Calculated properties

| Formula | Symmetry | Case | Method | Remark | Result | lab value |
|---|---|---|---|---|---|---|
| LaMn2SiN | Cmcm | +0.75% uniaxial strain along [100] | PBEsol+DMFT | - | maximum dynamically screened moment of a d shell in the paramagnetic state 3.574 μ_B; maximum instantaneous local moment of a d shell 3.778 μ_B | - |
| rhombohedral Co2Cr2C | No. 166 | - | GGA-PBEsol | - | magnetic moment per atom 0.50 μ_B/atom | - |
| tetragonal ScCuTe2 | No. 122 | - | SevenNet-l3i5 (machine-learned potential) | - | heat of formation -0.63 eV/atom | - |
| monoclinic GaRuO4 | No. 14 | - | GGA-PBEsol | doubtful | volume 10.2 Å³ per atom | - |
| trigonal ScHgCsF6 | No. 149 | at the lattice parameters of CsHgGaF6 | GGA-PBEsol | - | calculated bandgap energy 3.39 eV | - |
| tetragonal RhPt4 | No. 87 | - | vdW-DF-cx | - | electronic density of states near the Fermi level (within about 0.2 eV) 1.904 states/eV per atom | - |
| Pb4Hg2Se5Te | P-3m1 | - | vdW-DF3-opt2 | - | volume 28.0 Å³ per atom | - |
| orthorhombic Al6Au6Ti | No. 71 | - | r²SCAN | - | density ρ 10.24 g/cm3; average nearest-neighbour interatomic distance 2.658 Å; lattice parameter a 5.573 Å; b 8.548 Å; lattice constant c 9.479 Å; mean distance between the gold site and the 10 closest atoms 2.749 Å | - |
| tetragonal Au8Cr | No. 139 | - | PBEsol+DMFT | - | maximum dynamically screened moment of a d shell in the paramagnetic state 4.427 μ_B; maximum instantaneous local moment of a d shell 4.495 μ_B | - |
| hexagonal NiIr2Mo3 | No. 187 | - | PET-OMat-S (machine-learned potential) | without LO-TO splitting | top zone-centre optical mode 242 cm^-1 | - |
| tetragonal Zr4HfC4O | No. 139 | - | N12 | - | electronic density of states near the Fermi level (within about 0.2 eV) 0.189 states/eV per atom | - |
| monoclinic HfCu2SSe2 | No. 12 | - | HSE | - | shortest Se–X distance (X in the first shell) 2.402 Å; d_max from Se to its first coordination shell 2.861 Å | - |
| monoclinic PdV5 | No. 12 | -0.75% (001) biaxial strain | HSE | - | calculated bandgap energy 0.00 eV | - |
| rhombohedral Sc2NaSbO6 | No. 146 | - | HLE17 | - | average electron effective mass 1.09 m_0 | - |
| hexagonal SnNaSb | No. 186 | - | PET-OMAD-S (machine-learned potential) | - | heat of formation -0.25 eV/atom | - |
| rhombohedral TiZrSe2H2Br2 | No. 160 | biaxially strained by -2.25% in the (0001) plane, cell otherwise fixed | evGW0@PBEsol | - | calculated bandgap energy 2.68 eV | - |
| monoclinic Nb2PtSe6 | No. 12 | 2 GPa | r²SCAN+rVV10 | - | electronic density of states near the Fermi level (within about 0.2 eV) 0.177 states/eV per atom | - |
| monoclinic Hf2S3 | No. 12 | - | HSE | - | volume 19.7 Å³ per atom | - |
| orthorhombic MoO3 | No. 63 | -1.6% (100) biaxial strain | rev-vdW-DF2 | - | volume 12.3 Å³ per atom | unstrained MoO3 (Pnma): volume 12.69 Å³/atom (diffraction) |
| rhombohedral AlAg2NaCl6 | No. 146 | - | LDA | - | average electron effective mass 0.31 m_0 | - |
| monoclinic TaBiBa2O6 | No. 12 | - | GGA-PBEsol | - | calculated minimum vertical band gap 2.419 eV | TaBiBa2O6 (R-3): band gap 3.2 eV (film, 40 nm, optical absorption) |
| orthorhombic WSi2 | No. 62 | - | HSE | doubtful: it includes the strain energy of another functional's geometry | heat of formation -0.37 eV/atom | WSi2 (C11 tetragonal, I4/mmm): formation enthalpy -22 kcal/mol |
| cubic AuTiF6 | No. 225 | - | PET-MAD-S 1.6 (machine-learned potential) | - | heat of formation -2.53 eV/atom | - |
| trigonal CrTiZr2S8 | No. 164 | at the lattice parameters of Zr2TiTaS8 | MS0 | - | magnetic moment per atom 0.18 μ_B/atom | - |